{"formula": "PdPTe", "sg": "Cm, No. 8", "case": "uniaxial strain ∥ [100]: -1%", "xc": "LDA", "longest distance from Te to its first shell of neighbours [Å]": 2.798, "mean transverse strain [%]": 0.403}
{"formula": "Nd2Au2GaBi", "sg": "P-6m2, No. 187", "xc": "PBE", "calculated band gap [eV]": 0.00}
{"formula": "PbCdSSe", "sg": "R3m, No. 160", "xc": "vdW-DF-C09", "elastic constant C13 [GPa]": 46.66, "elastic constant C33 [GPa]": 121.0, "elastic constant C44 [GPa]": 29.60, "Poisson's ratio (Hill average)": 0.332, "longitudinal speed of sound in a polycrystal [km/s]": 3.638, "transverse speed of sound in a polycrystal [km/s]": 1.826}
{"formula": "Ga6Al2N7P", "sg": "Cm, No. 8", "xc": "PBE", "volume [Å³/atom]": 12.4}
{"formula": "ZrAgZnC2", "sg": "I-4m2, No. 119", "xc": "PBE", "energy of formation [eV/atom]": 0.46}
{"formula": "LaTaO4", "sg": "P-4m2", "xc": "r2SCAN", "energy of formation [eV/atom]": -3.14}
{"formula": "NiPdSi2", "sg": "P2_1, No. 4", "xc": "r2SCAN", "shortest distance from Pd to its first shell of neighbours [Å]": 2.412, "longest distance from Pd to its first shell of neighbours [Å]": 3.055}
{"formula": "HgGeO3", "sg": "R32, No. 155", "case": "at a pressure of 3 GPa", "xc": "PBEsol", "lattice constant a [Å]": 5.477, "lattice constant c [Å]": 13.34, "density [g/cm³]": 9.237, "mean distance to the nearest neighbour [Å]": 1.980, "shortest distance from Hg to its first shell of neighbours [Å]": 2.182, "longest distance from Hg to its first shell of neighbours [Å]": 2.182}
{"formula": "CsKCl2", "sg": "R-3m, No. 166", "case": "+0.5% isotropic strain within the (0001) plane", "xc": "MS2", "volume [Å³/atom]": 36.7}
{"formula": "TlNiVO4", "sg": "Pnma, No. 62", "xc": "PBE+U", "largest spin moment on one atom [μB]": 1.760}
{"formula": "Pt2Ir2SiGe3", "sg": "Pm, No. 6", "xc": "LDA", "density of states within about 0.2 eV of the Fermi level [states/eV per atom]": 0.154}
{"formula": "TlBiS2", "sg": "R-3m, No. 166", "xc": "PBE", "mean electron mass [m_e]": 0.17}
{"formula": "V3Zn", "sg": "Pmm2, No. 25", "xc": "vdW-DF-cx", "volume [Å³/atom]": 13.2}
{"formula": "IrRh", "sg": "Pmmm, No. 47", "xc": "PBE", "volume [Å³/atom]": 14.3}
{"formula": "WSSe", "sg": "P-3m1, No. 164", "case": "uniaxial strain ∥ [1-100]: -1.2%", "xc": "GW (G0W0@PBE)", "calculated band gap [eV]": 1.14, "experiment": "WSSe (P3m1): optical gap = 1.9 eV (film, 1 layer, 0 K, photoluminescence)"}
{"formula": "KN3", "sg": "P4/mmm, No. 123", "case": "in the unit cell of RbN3", "xc": "PBEsol", "remark": "without LO-TO splitting", "top optical phonon [cm-1]": 2186, "experiment": "unstrained KN3 (I4/mcm): highest zone-centre phonon = 2030 cm⁻¹ (powder, IR spectroscopy)"}
{"formula": "PbSi4C7", "sg": "P-6", "xc": "HSE06@PBE", "calculated band gap [eV]": 0.75}
{"formula": "CaCuP", "sg": "P6_3/mmc, No. 194", "case": "in the unit cell of SrCuP", "xc": "r2SCAN", "calculated band gap [eV]": 0.00, "experiment": "CaCuP (hexagonal, planar Cu-P sheets, P63/mmc): band gap = 0.9 eV (film, optical transmission and reflection)"}
{"formula": "PtSe2", "case": "sheet, in-plane uniaxial ε = +2%, ⊥ shortest lattice translation", "xc": "PBEsol", "calculated smallest direct gap [eV]": 1.442}
{"formula": "WRu", "sg": "P4/mmm", "case": "on the lattice of NbRu", "xc": "LDA", "density of states within about 0.2 eV of the Fermi level [states/eV per atom]": 1.459, "mean Fermi velocity [10⁵ m/s]": 3.956}
{"formula": "Sr2TiZrO6", "sg": "P4/mmm, No. 123", "case": "at a pressure of 4 GPa", "xc": "rigid-ion Morse (force field)", "volume [Å³/atom]": 12.9}
{"formula": "SrFeZrTiO6", "sg": "F-43m", "xc": "PBE", "energy of formation [eV/atom]": -2.47}
{"formula": "Ga3AlN2P2", "sg": "Cm, No. 8", "case": "+1.5% shear, axes [010] and [100]", "xc": "PET-MAD-S 1.6 (machine-learned potential)", "energy relative to the unstrained cell [meV/atom]": 0.482, "shear stress [GPa]": 0.704}
{"formula": "VNCl", "sg": "Cmmm", "xc": "PBEsol+U", "calculated band gap [eV]": 0.00}